compound  space group  system  theory  remark  maximum zone-center phonon frequency (no LO-TO splitting) [cm^-1]  observed
Al₂AsSb  I-42d, no. 122  -  DFT (PBEsol)  without LO-TO splitting  358  -
AcAgOS  P4/nmm  on the lattice of AcAgOSe  MACE-MPA-0+D3(BJ) (machine-learned potential)  without LO-TO splitting  444  -
scheelite-type PbWO4  I41/a  started as I41/a  DFT (PBEsol)  without LO-TO splitting  899  highest zone-centre phonon = 906 cm⁻¹ (scheelite, 300 K, Raman scattering)
CaMg₂CdO₄  Cmmm, no. 65  +3% equibiaxial strain in (001)  r2SCAN meta-GGA  without LO-TO splitting  558  -
Sn₄MgSe₂Te₃  R3m, no. 160  -  DFT (PBEsol)  without LO-TO splitting  206  -
Ca₃La₄O₉  R32, no. 155  -  DFT (PBEsol)  without LO-TO splitting  588  -
Hf₃Mo  Immm, no. 71  -  PET-MAD-S 1.6 (machine-learned potential)  without LO-TO splitting  192  -
NaGaSbH  P3m1, no. 156  -  DFT (PBEsol)  without LO-TO splitting  1534  -
Cu₂CdSiO₄  C2/m, no. 12  -  SevenNet-l3i5 (machine-learned potential)  without LO-TO splitting  736  -
AuBiOTe  P4/nmm, no. 129  at the lattice parameters of AgBiOTe  DFT (PBEsol)  without LO-TO splitting  355  -
pyrite-type CdO₂  -  -  DFT (PBEsol)  without LO-TO splitting  865  -
SnGeSi₆  Pmm2, no. 25  sheared by +1.5% between the [010] and [001] axes  GFN1-xTB (tight binding)  without LO-TO splitting  461  -
SnGe₆Si  P3m1, no. 156  -  r2SCAN meta-GGA  without LO-TO splitting  367  -
LaLiSTe  R-3m, no. 166  +0.75% equibiaxial strain in (10-10)  HSE12s  without LO-TO splitting  311  -
CdGaBiSe  R3m, no. 160  -  DFT-LDA  without LO-TO splitting  226  -
CsInC2S6  R-3  -  PET-OMat-S (machine-learned potential)  without LO-TO splitting  864  -
Sr₄Cl₃FAt₄  I-42m, no. 121  -  PET-MAD-S 1.6+D3(BJ) (machine-learned potential)  without LO-TO splitting  230  -
Rb₂AlF₆  P-3m1, no. 164  -  WC  without LO-TO splitting  565  -
Pd₃Cu₂Ge  Cmmm, no. 65  -  MACE-MPA-0 (machine-learned potential)  without LO-TO splitting  203  -
Ni₅GeGa  P4/mmm, no. 123  -  PET-OMat-S (machine-learned potential)  without LO-TO splitting  288  -
CaMgSi  F-43m, no. 216  -  PET-MAD-S 1.6+D3(BJ) (machine-learned potential)  without LO-TO splitting  279  -
Cd₃Hg₃SeTe₅  Pmm2, no. 25  -  DFT (PBEsol)  without LO-TO splitting  166  -
Hf2TaSe2Te4  P3m1  -  rVV10  without LO-TO splitting  208  -
Ba₃MoO₆  C2/m, no. 12  +1% equibiaxial strain in (010)  r2SCAN meta-GGA  without LO-TO splitting  753  -